Task: estimate the rev-vdW-DF2 result for delafossite AgInO2.
Answer: unit-cell parameter a 3.305 angstrom and cell parameter along the c axis 18.993 angstrom
When it is measured, a = 3.276, c = 18.875 Å (3-layer polytype, powder X-ray diffraction).